Calculated properties

formula, space group, system, functional, remark, average volume per atom [Å³ per atom], experimental value
LaGaOSe2, Pbcm, -, DFT-r2SCAN, -, 20.4, -
intermetallic Pd3Pt5, Amm2, -, DFT-PBEsol, -, 14.9, -
palladium boride PdB, I4/mmm, -, DFT-HSE06, -, 13.3, -
intermetallic Ti2PtAl3, P3m1, -, PET-OMat-S (machine-learned potential), -, 16.4, -
rhombohedral antimony, -, +3% biaxial strain in the (10-10) plane, DFT-r2SCAN, -, 32.8, "unstrained Sb (R-3m): volume = 29.99 Å³/atom (78 K, diffraction)"
ZrHgSe2, R3m, -, DFT-PBEsol, -, 26.0, -
yttrium nickel zinc silicide YNiZnSi2, I-4m2, -, DFT-HSE06, -, 15.7, -
NiSi2, Fm-3m, -, DFT-PBEsol, -, 13.1, volume = 13.17 Å³/atom (diffraction)
intermetallic Fe5Ni, P4/mmm, +1.5% uniaxial strain along [001], DFT-r2SCAN, not the ground state, 11.8, -
intermetallic ScZrRhCu, F-43m, at 3 GPa, DFT-HSE06, -, 16.9, -
intermetallic Cu5In, R32, -, r²SCAN+SOC, -, 13.0, -
magnesium aluminum telluride MgAl2Te4, R-3m, -, PBEsol+D3, -, 30.3, -
CdTiN2, R-3m, -, DFT-PBEsol, -, 11.1, -
GaAl5P5As, Cm, at 1 GPa, DFT-PBEsol, -, 20.6, -
MoTiSi3C5, P3m1, -, OFR2, -, 11.4, -
Au2ZnGeSe4, I-4, -, PET-OMAD-S+D3(BJ) (machine-learned potential), -, 23.3, -
InGa2TeSe2, P3m1, +2.4% biaxial strain in the (0001) plane, HSE06+D3(BJ), -, 27.6, -
TiPtS2Se2, P-3m1, at 3 GPa, GFN1-xTB (tight binding), doubtful: it relaxed to a cell whose proportions differ from the given one's by over 8%, 17.0, -
Al4AsSb3, Pmm2, -, DFT-PBEsol, -, 27.5, -
MnPt (platinum manganese), Pmma, -, DFT-r2SCAN, -, 14.8, MnPt (P4/mmm): volume = 14.66 Å³/atom (diffraction)
intermetallic AuLi2Zn, F-43m, -, DFT-HSE06, -, 15.0, -
intermetallic VPd2Au, P4/mmm, +0.75% uniaxial strain along [100], HISS+SOC, -, 15.1, -
ScPbO2Cl, I4mm, -, DFT-PBEsol, -, 17.3, -
intermetallic FeCo2In4, I4/mmm, -, SevenNet-l3i5 (machine-learned potential), -, 17.7, -
calcium zinc silicide CaZnSi, Cmcm, -, HSEsol, -, 20.7, -
SrGa2 (strontium digallide), P6/mmm, -, DFT-r2SCAN, -, 25.7, -
intermetallic Ti4GaIn, P-6m2, -, DFT-HSE06, -, 17.1, -
zinc tantalum vanadium oxide ZnTaVO6, P1, +3% biaxial strain in the (001) plane, DFT-PBEsol, -, 14.9, -
intermetallic Nb2V3Al, R-3m, -2.4% biaxial strain in the (11-20) plane, HSE12s, -, 14.6, -
intermetallic IrLiIn2, Fm-3m, -, DFT-r2SCAN, -, 17.0, volume = 16.88 Å³/atom (diffraction)
magnesium zinc oxide Mg4ZnO5, I4/m, -, DFT-HSE06, -, 9.4, -
NaCP, Cc, -, PET-OMat-S (machine-learned potential), -, 23.5, -